Task: estimate the PBE+U result for Co2F12Sr2V (P-1, triclinic).
Answer: volume 13.6 Å³ per atom

Q: What does HSE06 give for Cs2NaScI6 (Fm-3m)?
A: The theoretical lowest direct bandgap is 3.448 eV.
Experiment gives Cs2NaScI6 (Fm-3m) an optical gap of 3.1 eV (powder, diffuse reflectance).

Q: What does PBE give for Fe3PdPt (P4mm, tetragonal)?
A: The volume is 13.6 Å³ per atom.

Task: estimate the SevenNet-0 (machine-learned potential) result for GeNi2Pt2Si3 (Pm, monoclinic).
Answer: volume 14.2 Å³ per atom

Q: What does LDA give for a 2D sheet of iron(II) sulfide (uniaxial strain of +1.5% in the sheet plane, transverse to the shortest primitive vector)?
A: The DOS within ~0.2 eV of EF is 0.480 states/eV per atom, the strain energy is 0.704 meV/atom and the uniaxial stress as force per unit width (positive for tension) is 0.639 N/m.

Task: estimate the PBE result for LiNaO6Ta2 (P4/mmm, tetragonal).
Answer: GH 106.5 GPa, VRH Young's modulus 270.5 GPa, c11 445.2 GPa, c12 72.34 GPa and c13 71.39 GPa

Task: estimate the PBE result for YCrO3 (Pnma) (+1.2% shear strain between [100] and [001]) (remark: not the ground state).
Answer: maximum atom-resolved spin moment 2.929 Bohr magnetons
In the lab, unstrained YCrO3 (orthorhombic perovskite, Pnma) shows an ordered moment of 2.45 μB (for Cr, 12 K, neutron powder diffraction).

Q: What does rev-vdW-DF2 give for C5Ge3Si5Sn3 (P3m1, trigonal) (uniaxial strain ε = +2% along [1-100])?
A: The lattice parameter a is 3.418 Å, the lattice parameter c is 26.58 Å, the ρ is 4.846 g/cm³, the average distance from each atom to its closest neighbor is 2.086 Å, the min. C–1NN distance is 1.859 Å and the maximum distance from C to its first-shell neighbors is 2.215 Å.

Q: What does PW91 give for CdSe2Zn (R3m, rhombohedral) (+1.5% (0001) biaxial strain) (remark: without LO-TO splitting)?
A: The highest Γ-point phonon frequency is 205 1/cm.

Task: estimate the PBEsol result for HfN2Zr (C2/m, monoclinic) (strained +3.6% in shear between [100] and [010]).
Answer: average distance from each atom to its closest neighbor 2.224 Å, min. Zr–1NN distance 2.241 Å and maximum distance from Zr to its first-shell neighbors 2.325 Å

Task: estimate the PBE result for molybdenum monoarsenide (I41md, tetragonal).
Answer: volume 16.7 Å³ per atom

Q: What does HSEsol give for HfS4Sn (P-3m1, trigonal)?
A: The theoretical lowest direct bandgap is 2.372 eV.

Task: estimate the rVV10 result for Re2S3Te (P3m1, trigonal).
Answer: volume 20.2 Å³ per atom

Q: What does vdW-DF-cx give for tetracobalt nitride (Pm-3m, cubic) (ferromagnetic)?
A: The total magnetic moment per atom is 1.23 μB/atom.

Task: estimate the MACE-MPA-0 (machine-learned potential) result for NbTa (Cmmm, orthorhombic).
Answer: volume 18.3 Å³ per atom

Q: What does r2SCAN give for N3NbTi2 (Immm, orthorhombic)?
A: The ρ is 6.420 g/cm³ and the average distance from each atom to its closest neighbor is 2.120 Å.

Q: What does MACE-MPA-0 (machine-learned potential) give for GeSe4Sn (Cmmm, orthorhombic) (remark: doubtful: it relaxed to a cell whose proportions differ from the given one's by over 8%)?
A: The formation energy per atom is -0.04 eV/atom.

Task: estimate the LDA result for C4Si (R3m, rhombohedral) (remark: doubtful: it includes the strain energy of another functional's geometry).
Answer: formation energy per atom 0.38 eV/atom

Q: What does PBE give for Ge4S7Se (R3m, rhombohedral)?
A: The formation energy per atom is -0.18 eV/atom.

Q: What does r2SCAN0 give for tungsten trisulfide (P21/c, monoclinic)?
A: The theoretical VBM–CBM gap is 2.35 eV.

Task: estimate the r2SCAN result for Co8CuNbTi2 (Pmm2, orthorhombic).
Answer: volume 11.7 Å³ per atom

Q: What does PBE give for delafossite copper indium oxide?
A: The volume is 14.3 Å³ per atom.
Measurements on it find a volume of 13.60 Å³/atom (diffraction).

Q: What does BLYP+U give for MnS (Cmc21) (on the lattice of MnSe)?
A: The maximum atom-resolved spin moment is 4.539 Bohr magnetons.
Experimentally, unstrained MnS (α, Fm-3m) has an ordered moment of 5 μB (for Mn, low temperature, neutron diffraction).

Task: estimate the r2SCAN+rVV10 result for L10 AuNi (ferromagnetic) (remark: doubtful).
Answer: DOS within ~0.4 eV of EF 0.987 states/eV per atom and near-EF spin polarization -64.35 %

Q: What does PBEsol give for TeO2 (P42/mnm)?
A: The ρ is 6.140 g/cm³, the average distance from each atom to its closest neighbor is 2.156 Å, the lattice parameter a is 5.048 Å, the lattice parameter c is 3.388 Å and the avg. NN distance at the Te site (6 neighbors) is 2.189 Å.
In experiments on it, a = 4.799, c = 3.778 Å (diffraction). In experiments on TeO2 (P41212), the density is 5.9 g/cm³.

Task: estimate the r2SCAN result for AgIn (P3m1, trigonal) (+1.6% (0001) biaxial strain).
Answer: lattice strain Δd/d0 of the (0001) planes -1.459 %

Task: estimate the PBE result for a sheet of SnSSe (+2.25% uniaxial strain in its plane, at right angles to a shortest lattice vector).
Answer: lateral strain ε_lat (in-plane) -0.497 %

Task: estimate the PBEsol result for GeN2OSi (P21, monoclinic).
Answer: min. O–1NN distance 1.644 Å

Task: estimate the PBE+U result for LiMnF4 (Pbcn).
Answer: maximum atom-resolved spin moment 3.860 Bohr magnetons

Q: What does PBE give for GaMgO4Sc (R3m, rhombohedral) (uniaxial strain ε = +4.5% along [0001])?
A: The volume is 11.8 Å³ per atom.

Q: What does PBEsol give for Al4O8Sn (C2/m, monoclinic) (+0.75% (001) biaxial strain)?
A: The volume is 10.7 Å³ per atom.

Q: What does HSE06 give for O5ReY2 (P4/n, tetragonal)?
A: The theoretical VBM–CBM gap is 1.98 eV.